First-principles data

## Ga7P4As3 (Cm)
HSE06@PBE results
theoretical minimum direct energy gap: 2.097 eV

## Y2Sc2GaN5 (Cm)
PBE results
theoretical minimum direct energy gap: 1.171 eV

## Zn2HfSnO6 (R3)
PBE results
theoretical minimum direct energy gap: 2.500 eV

## YBiTe3 (R3m), -0.8% biaxial strain in the (0001) plane
PBE+D3(BJ) results
theoretical minimum direct energy gap: 0.968 eV

## PbCaZrSnO6 (F-43m)
HSE06 results
theoretical minimum direct energy gap: 4.785 eV

## zirconium germanate (ZrGeO4) (Pmc2_1), on the lattice of ZrTiO4
PBE results
theoretical minimum direct energy gap: 2.005 eV

## corundum-type In2O3 (R-3c), -1.5% biaxial strain in the (0001) plane
PBE0@PBE results
theoretical minimum direct energy gap: 3.449 eV
measured: unstrained In2O3 (cubic, Ia-3): band gap 2.8 eV

## metatelluric acid (H2TeO4) (P2_12_12_1), -1.5% biaxial strain in the (001) plane
PBE0@PBE results
theoretical minimum direct energy gap: 4.370 eV

## InGaS2 (Pmn2_1)
PBEsol0 results
theoretical minimum direct energy gap: 3.164 eV

## In3AlO6 (R3)
LDA results
theoretical minimum direct energy gap: 2.024 eV

## zirconium titanate (ZrTiO4) (P2_1)
r²SCANh results
theoretical minimum direct energy gap: 3.874 eV
measured: ZrTiO4 (alloy, Pbcn): band gap 3.65 eV (diffuse reflectance at room temperature)

## Ti3SnO8 (C2/m)
HSEsol results
theoretical minimum direct energy gap: 3.235 eV